{"formula": "Hf2Nb2CrN5", "sg": "I4/mmm", "case": "+2.4% (001) biaxial strain", "xc": "r2SCAN", "net magnetic moment μ [μB/atom]": 0.19}
{"formula": "Li14Mn2O9", "sg": "P-3", "xc": "PBE+U", "net magnetic moment μ [μB/atom]": 0.40}
{"formula": "KNaCoF5", "sg": "C2/m", "xc": "r2SCAN", "net magnetic moment μ [μB/atom]": 0.00}
{"formula": "CdMnO2", "sg": "R-3m", "case": "at 10 gigapascals", "xc": "PBE", "net magnetic moment μ [μB/atom]": 1.24}
{"formula": "L10 iron palladium", "xc": "PBEsol", "net magnetic moment μ [μB/atom]": 1.63, "lab value": "Fe0.5Pd0.5 (alloy, Fm-3m): saturation moment per atom = 1.604 μB"}
{"formula": "MnCoPd3Ni3", "sg": "P-4m2", "xc": "r2SCAN", "net magnetic moment μ [μB/atom]": 1.14}
{"formula": "RuCo", "sg": "R-3m", "xc": "PBE", "remark": "not the ground state", "net magnetic moment μ [μB/atom]": 0.56}
{"formula": "CdMn2ZnTe4", "sg": "R3m", "case": "+1.6% axial strain in the [11-20] direction", "xc": "PW91", "net magnetic moment μ [μB/atom]": 1.25}
{"formula": "Fe4Ta2O9", "sg": "P-3c1", "case": "+1.5% (0001) biaxial strain", "xc": "revPBE", "net magnetic moment μ [μB/atom]": 1.07}
{"formula": "Fe3NiP4", "sg": "Cm", "xc": "PBE", "net magnetic moment μ [μB/atom]": 0.18}
{"formula": "Ni4TiSiO8", "sg": "F-43m", "case": "+1.6% axial strain in the [001] direction", "xc": "r2SCAN", "net magnetic moment μ [μB/atom]": 0.57}
{"formula": "Nb2TiVO8", "sg": "Cm", "xc": "HSE06+D3(BJ)-ATM", "net magnetic moment μ [μB/atom]": 0.17}
{"formula": "Co3O4", "sg": "Fd-3m", "case": "at 1.5 GPa", "xc": "mBJ", "net magnetic moment μ [μB/atom]": 1.11}
{"formula": "MgCo3O4", "sg": "P3m1", "xc": "BLYP", "remark": "not the ground state", "net magnetic moment μ [μB/atom]": 1.12}
{"formula": "LuNiSn4", "sg": "Cmmm", "xc": "PBE", "net magnetic moment μ [μB/atom]": 0.00}
{"formula": "GdRu2Ge2", "sg": "I4/mmm", "xc": "PBEsol", "net magnetic moment μ [μB/atom]": 1.42, "lab value": "saturation moment per atom = 1.4 μB (in a saturating field, 2 K, vibrating-sample magnetometry)"}